Crystal & Space group & System & Theory & Remark & Result & experiment \\
\hline
CuPt-ordered In2AsSb & R3m & (11-20) surface, 9.1 Å film & GGA-PBE & - & electron affinity 4.06 eV & - \\
Mo4Se5STe2 & - & 2D sheet & GGA-PBEsol & doubtful & ionization potential 5.15 eV & - \\
Al4Te2SeS & - & phosphorus-for-sulfur substitution in a sheet, 1 of 4 replaced & LDA & doubtful: it includes the strain energy of another functional's geometry & substitution energy 1.99 eV & - \\
Al5GaAs6 & Pmm2, #25 & carbon-for-arsenic substitution (site 1 of 4), 1 of 12 replaced & r²SCAN & - & lattice constant a 3.933 Å; lattice constant b 11.90 Å; lattice constant c 5.559 Å; mean distance from the doped site to its 4 nearest neighbours 2.011 Å; change in volume per atom -5.109 % & - \\
Ga2BAs3 & P3m1, #156 & (11-20) slab, 7.7 Å thin film & GGA-PBE & - & electron affinity 4.20 eV & - \\
CaNaHSiO4 & P21, #4 & magnesium-for-sodium substitution, 1 of 4 replaced & MACE-MPA-0 (machine-learned potential) & - & substitution energy 0.05 eV & - \\
BiTeCl & P63mc, #186 & selenium-for-chlorine substitution, 1 of 8 replaced & PBE+D3(BJ) & doubtful: the moment doesn't fit the electron count, so bands are partly filled on this k-mesh & calculated widest gap near the Fermi level 0.979 eV; calculated gap between filled and empty levels 0.000 eV & BiTeCl (P63mc): band gap = 0.77 eV (an absorption edge that doping may raise slightly, at 5 K, by infrared transmission, on thin flakes) \\
Ta2NiBa3O9 & P-3m1, #164 & neutral missing oxygen atom (next to 2 Ta), supercell size: 30 atoms & GGA-PBEsol & doubtful: the moment doesn't fit the electron count, so bands are partly filled on this k-mesh & net spin moment of the cell 3.444 μB; largest spin moment on one atom 1.422 μB & - \\
Cd3MgTe4 & P3m1, #156 & neutral cadmium antisite on the magnesium site, supercell size: 32 atoms & PBE+D3 & - & calculated widest gap near the Fermi level 0.917 eV; calculated gap between filled and empty levels 0.917 eV & - \\
GeSiCSn & R3m, #160 & (11-20) slab, 11.2 Å thin film & GGA-PBEsol & - & surface energy 1.15 J/m² & - \\
Nb2TaN3 & P-62m, #189 & (10-10) slab, 4.5 Å thin film & r²SCAN+rVV10 & - & density of states within about 0.2 eV of the Fermi level 0.661 states/eV per atom & - \\
W6Ti & Fmmm, #69 & - & TPSS & - & density of states within about 0.4 eV of the Fermi level 0.608 states/eV per atom & - \\
Zr2CO & R-3m & - & GGA-PBE & - & lattice constant a 3.287 Å; lattice constant c 16.33 Å; density 6.862 g/cm³; mean distance to the nearest neighbour 2.305 Å; shortest distance between two atoms 2.272 Å & - \\
TiHfSi2O8 & I-4m2, #119 & phosphorus-for-oxygen substitution (site 2 of 2), 1 of 24 replaced & GGA-PBE & - & net spin moment of the cell 1 μB; largest spin moment on one atom 0.290 μB & - \\
SnGe3 & P3m1, #156 & - & AM05 & - & calculated gap between filled and empty levels 0.000 eV & - \\
ZrSnSe4 & C2/m & neutral Sn-on-Zr antisite, 36-atom cell & PBE+D3(BJ) & - & mean outward shift of the defect site's first shell of neighbours 0.028 Å; largest shift of a host atom 0.114 Å & - \\
Mo4Te3SSe4 & - & sheet & SevenNet-l3i5 (machine-learned potential) & - & energy of mixing from MoSSe and MoTeSe as such sheets 18.37 meV/atom & - \\
MoTiS2Se2 & P3m1, #156 & - & LDA & - & density of states within about 0.4 eV of the Fermi level 0.301 states/eV per atom & - \\
B1 PbTe & - & (110) slab, 9.3 Å thin film & HSE06@PBE & - & calculated band gap 1.41 eV & bulk PbTe (Fm-3m): band gap = 0.3 eV (298 K) \\
PtNiCoSi6 & Imm2, #44 & - & GGA-PBEsol & - & density of states within about 0.4 eV of the Fermi level 0.172 states/eV per atom; energy of mixing from CoNi2Si6 and CoPt2Si6 in the Immm structure 12.29 meV/atom & - \\
CdGa4As4Se & R3m & (11-20) surface, 8.2 Å film & PBE+D3(BJ) & - & electron affinity 3.97 eV & - \\
Pb2SSe & Pmn21, #31 & (100) slab, 6.4 Å thin film & GGA-PBEsol & - & ionization potential 4.49 eV & - \\
Mn3Ir & P63/mmc & (0001) surface, 8.0 Å film & LDA & doubtful & work function 5.00 eV & - \\
Ga4Ni3 & C2/m, #12 & (001) slab, 4.6 Å thin film & GGA-PBEsol & - & mean distance to the nearest neighbour 2.381 Å; distance between the film's outermost nuclei 2.808 Å; shortest distance between two atoms 2.360 Å & - \\
α-CsCl & Pm-3m, #221 & (110) slab, 11.5 Å thin film & HSE06@PBE & - & electron affinity 0.79 eV & - \\
VNbCN & P3m1 & - & GGA-PBE & - & volume 10.1 Å³ per atom & - \\
Si2N2O & Cmc21, #36 & (010) slab, 5.5 Å thin film & LDA & - & electron affinity 4.16 eV & - \\
TiO2 & - & (110)-oriented slab, thickness ≈ 8 Å, Se substituted for the outermost O & RPBE & - & net magnetic moment 0.16 μB per atom & - \\
FeNiSb & R3m, #160 & cobalt-for-nickel substitution, 1 of 8 replaced & r²SCAN+rVV10 & doubtful: it includes the strain energy of another functional's geometry & substitution energy 0.18 eV & - \\
wurtzite AlP & P63mc, #186 & selenium-for-phosphorus substitution, 1 of 18 replaced & PW91 & doubtful: it includes the strain energy of another functional's geometry & substitution energy 0.76 eV & - \\
orthorhombic PtSi & Pnma & (001) surface, 6.0 Å film & r²SCAN & - & surface energy 1.58 J/m² & - \\
NiCoSi4 & P4/mmm, #123 & ruthenium-for-cobalt substitution, 1 of 4 replaced & GGA-PBEsol & doubtful: it includes the strain energy of another functional's geometry & substitution energy 0.92 eV & - \\